Computed values

Pb4CdS3Se2 [I4/mmm]
functional: evGW0@r2SCAN
computed smallest direct gap: 1.070 eV

Sn2GeTe3 [C2/c]
functional: B3PW91
computed smallest direct gap: 0.729 eV

CuBS2 [P2_1]
functional: mBJ
computed smallest direct gap: 1.507 eV
expt.: CuBS2 (I-42d): optical gap 3.61 eV (at an unstated temperature, by diffuse reflectance, on a powder)

InSeCl7 [P1], at 1 GPa
functional: HSE06+D3
computed smallest direct gap: 4.257 eV

Cd3Zn2S3Te2 [R3m]
functional: revTPSS
remark: doubtful: the gap is so narrow that the bands may be crossed or inverted
computed smallest direct gap: 0.026 eV

face-centered cubic argon, -0.8% biaxial strain in the (111) plane
functional: SCAN+rVV10
computed smallest direct gap: 9.585 eV
expt.: unstrained Ar (fcc, Fm-3m): band gap 14.15 eV

B-Ta2O5 [C2/c]
functional: sX-LDA
computed smallest direct gap: 4.470 eV
expt.: Ta2O5 (Amm2): band gap 4.0 eV (powder, diffuse reflectance)

O1-NiO2 [P-3m1], +2.25% shear strain between [11-20] and [1-100]
functional: LDA
computed smallest direct gap: 1.113 eV

2H-barium nickel trioxide
functional: WC
computed smallest direct gap: 1.280 eV

AlIn5As2P4 [P1], +1% biaxial strain in the (010) plane
functional: GLLB-SC
computed smallest direct gap: 1.342 eV

Cd2SnO4 (dicadmium stannate) [C2/m]
functional: PBEsol
computed smallest direct gap: 0.666 eV

CdTl2MgF6 [P4/mmm], at 3 GPa
functional: PBEsol
computed smallest direct gap: 3.756 eV

rocksaline WMgN2, +2% biaxial strain in the (0001) plane
functional: HSE06
computed smallest direct gap: 2.348 eV
hole mass (harmonic mean over directions): 0.347 m_e
energy relative to the unstrained cell: 18.11 meV/atom
mean in-plane stress, positive in tension: 14.73 GPa

PbHgMg4Se4Te2 [Cm], +3% biaxial strain in the (010) plane
functional: HSE06
computed smallest direct gap: 1.927 eV
energy relative to the unstrained cell: 7.999 meV/atom
mean in-plane stress, positive in tension: 1.480 GPa

C20H17ClN2O4 [P1], at 3 GPa
functional: DD-PBE0
computed smallest direct gap: 5.028 eV

AlSCl [R3m], +0.8% uniaxial strain along [11-20]
functional: DD-r2SCANH
computed smallest direct gap: 6.444 eV
median energy of the optical transitions: 10.68 eV

Li2Ba2BiSb [Imma], -1% biaxial strain in the (001) plane
functional: GW (G₀W₀@r2SCAN)
computed smallest direct gap: 0.757 eV

LaAlS3 [R-3c], -3% uniaxial strain along [1-100]
functional: PBEsol
computed smallest direct gap: 1.286 eV

ScSF [Pmmn]
functional: vdW-DF
computed smallest direct gap: 2.138 eV

C6H6N2OTe2 [P21]
functional: HSE06+D3(BJ)
computed smallest direct gap: 1.123 eV
hole mass (harmonic mean over directions): 1.725 m_e

HgCd2Se2Te [Cm]
functional: CAM-B3LYP
computed smallest direct gap: 3.103 eV

AgH4WNSe4 [I-4], on the lattice of AgH4WNS4
functional: DD-RSH-CAM
computed smallest direct gap: 2.323 eV
median energy of the optical transitions: 4.683 eV

antiferrodistortive strontium titanium trioxide, +1.5% biaxial strain in the (110) plane, other dimensions held
functional: HSE06
computed smallest direct gap: 3.260 eV
energy relative to the unstrained cell: 6.557 meV/atom
mean in-plane stress, positive in tension: 6.379 GPa
expt.: unstrained SrTiO3 (perovskite, I4/mcm): band gap 3.26 eV (single crystal, 3 K, optical absorption)

SrLi2AsP [I4mm]
functional: SCAN0
computed smallest direct gap: 2.164 eV